Computed values

Formula	Symmetry	Case	expt.	Method	Remark	Result
CoNi2Si6	Immm	(001) surface, 5.7 Å film	-	GGA-PBEsol	-	mean distance to the nearest neighbour 2.298 Å; distance between the film's outermost nuclei 3.794 Å; shortest distance between two atoms 2.291 Å
antifluorite Be2B	Fm-3m	(111) surface, 7.9 Å film	-	GGA-PBEsol	-	work function 4.17 eV
dhcp Al	-	-	Al (Fm-3m): volume = 16.41 Å³/atom (diffraction)	GGA-PBE	-	volume 16.5 Å³/atom
ordered W₀.₅Mo₀.₅OS	P6̄m2, #187	aluminum at the molybdenum position, under -1% of biaxial strain in the (0001) plane (on the ordered crystal's own axes), 1 in 4	-	r²SCAN	doubtful	density of states within about 0.4 eV of the Fermi level 0.265 states/eV per atom
Bi₃SbTeSe₅	-	2D form	-	GGA-PBEsol	-	mean distance to the nearest neighbour 2.862 Å; height between the outermost atoms 7.202 Å; lattice constant a 4.123 Å; lattice constant b 7.143 Å; mean distance from Te to its 3 nearest neighbours 3.122 Å; mean distance from Se to its 3 nearest neighbours 2.881 Å
CrCo₃S₄Br₄	-	2D form	-	r²SCAN	-	electron affinity 5.95 eV
CoNiAl2	Pmm2	(110) surface, 4.3 Å film	-	GGA-PBE	-	work function 4.55 eV
Li8SbAsV2O12	C2	-	-	AM05+U	not the ground state	net moment 0.17 μB/atom
SbBN₂	P3̄m1, #164	neutral nitrogen-site vacancy (next to 3 B), 32-atom cell, from the pure elements	-	MACE-MPA-0 (machine-learned potential)	doubtful: it includes the strain energy of another functional's geometry	defect formation energy 4.05 eV
Cu₃In₂AlO₆	C2/m, #12	-	-	GGA-PBE	-	energy of formation -1.42 eV/atom
Ba2ZrS4	I4/mmm	-	a = 4.854, c = 15.911 Å (single crystal, 100 K, single-crystal X-ray diffraction)	GGA-PBEsol	-	lattice constant a 4.934 Å; lattice constant c 15.66 Å; density 4.305 g/cm³; mean distance to the nearest neighbour 2.662 Å; shortest distance between two atoms 2.467 Å
NaMgSb	Cmc21	-	NaMgSb (P4/nmm): volume = 27.57 Å³/atom (diffraction)	GGA-PBEsol	-	volume 31.7 Å³/atom
Ag₂AuSn	P3m1, #156	cadmium at the silver position (next to 9 Ag and 3 Sn), 25% Cd	-	SCAN	-	density of states within about 0.4 eV of the Fermi level 0.313 states/eV per atom
Co	-	(0001) film, about 8 Å thick, with Cu for the outermost Co	-	GGA-PBE	-	density of states within about 0.2 eV of the Fermi level 0.519 states/eV per atom; spin polarisation near the Fermi level -31.95 %; largest spin moment on one atom 1.624 μB
In2Te3	R-3m	sheet, 1 layer	-	PBE+D3(BJ)	-	density of states within about 0.2 eV of the Fermi level 0.387 states/eV per atom
BiSbSe₃	R3m, #160	cadmium at the bismuth position, under -0.5% of biaxial strain in the (0001) plane, 7.69% Cd	-	PBE+D3(BJ)	-	lattice constant a 4.065 Å; lattice constant c 28.43 Å; mean distance from the doped site to its 6 nearest neighbours 2.879 Å; change in volume per atom 0.133 %